According to band alignment in G0W0 (on r2SCAN's bands), the (001) face of potassium tin telluride K2SnTe3 in No. 64 (remark: about 0.4 eV less on a face of like energy) has a quasiparticle ionisation energy (IE) from G_0W_0 of 6.35 eV and a G0W0 electron affinity of the most stable surface of 4.40 eV.
At the band alignment in G0W0 (on r2SCAN's bands) level, the (001) face of magnesium aluminum oxide Mg3Al14O24 in No. 8 shows a quasiparticle ionisation energy (IE) from G_0W_0 of 8.90 eV and a G0W0 electron affinity of the most stable surface of 0.86 eV.
According to band alignment in G0W0 (on r2SCAN's bands), the (010) face of magnesium cadmium telluride Mg2CdTe3 in No. 9 (atoms: as cut, against: water) has a quasiparticle ionisation energy (IE) from G_0W_0 of 6.23 eV, an electron affinity from one-shot GW of 2.96 eV, a G0W0 driving force for photocatalytic hydrogen evolution at pH 7 of 1.06 eV, a G0W0 driving force for oxygen evolution at pH 7 of 0.97 eV and a lesser of the hydrogen and oxygen evolution margins in neutral water from single-shot GW of 0.97 eV.
At the band alignment in G0W0 (on r2SCAN's bands) level, the (001) face of post-perovskite MgGeO3 in No. 63 (atoms: as cut) (remark: from the mean of two faces 2.4 eV apart) shows a quasiparticle ionisation energy (IE) from G_0W_0 of 7.34 eV and an electron affinity from one-shot GW of 1.69 eV.
At the band alignment in G0W0 (on r2SCAN's bands) level, the (10-1) face of aluminum vanadium oxide AlV3O9 in No. 15 (remark: from the mean of two faces 0.4 eV apart; about 1.1 eV less on a face of like energy) shows a quasiparticle ionisation energy (IE) from G_0W_0 of 10.54 eV and a G0W0 electron affinity of the most stable surface of 5.98 eV.
According to G0W0@r2SCAN, with the vacuum from r2SCAN, the (310) surface of Ba3SrTi4O12 in I4mm (remark: a learned potential puts a cut that couldn't be used 0.13 J/m² lower) has a quasiparticle ionisation energy (IE) from G_0W_0 of 6.50 eV and an electron affinity from one-shot GW of 2.95 eV.
At the band alignment in G0W0 (on r2SCAN's bands) level, the (102) face of α-AgSbS2 in No. 15 (against: InP) shows a quasiparticle ionisation energy (IE) from G_0W_0 of 6.27 eV, an electron affinity from one-shot GW of 4.24 eV, a conduction-band discontinuity ΔEC with respect to InP (one-shot GW) of 0.30 eV, a G0W0 valence band offset (hole barrier) from InP of 0.28 eV and a G0W0 barrier min(Φe, Φh) for injection from InP of 0.28 eV.
According to band alignment in G0W0 (on r2SCAN's bands), the (10-14) face of YInB2O6 in No. 148 has a quasiparticle ionisation energy (IE) from G_0W_0 of 8.71 eV, an electron affinity from one-shot GW of 1.87 eV, a G0W0 driving force for photocatalytic hydrogen evolution at pH 7 of 2.15 eV, a G0W0 driving force for oxygen evolution at pH 7 of 3.45 eV and a limiting overpotential available for splitting neutral water at the most stable facet from one-shot GW of 2.15 eV.
At the band alignment in G0W0 (on r2SCAN's bands) level, the (0001) face of lead bismuth selenide Pb3Bi2Se6 in No. 166 shows a quasiparticle ionisation energy (IE) from G_0W_0 of 6.15 eV and a G0W0 electron affinity of the most stable surface of 5.32 eV.
At the band alignment in G0W0 (on r2SCAN's bands) level, the (110) face of zincblende ZnS shows a quasiparticle ionisation energy (IE) from G_0W_0 of 7.34 eV and a G0W0 electron affinity of the most stable surface of 3.64 eV. When the (110) surface of ZnS (F-43m) is measured, the ionisation energy is 7.5 eV ((110) face, photoemission) and the electron affinity is 3.8 eV ((110) face, photoemission ionisation energy minus band gap).
At the band alignment in G0W0 (on r2SCAN's bands) level, the (110) face of zinc tantalum oxide Zn3Ta2O8 in No. 15 shows a quasiparticle ionisation energy (IE) from G_0W_0 of 8.91 eV and a G0W0 electron affinity of the most stable surface of 3.02 eV.
According to band alignment in G0W0 (on r2SCAN's bands), the (010) face of rubidium mercury telluride Rb2HgTe2 in No. 72 has a quasiparticle ionisation energy (IE) from G_0W_0 of 4.86 eV and a G0W0 electron affinity of the most stable surface of 2.32 eV.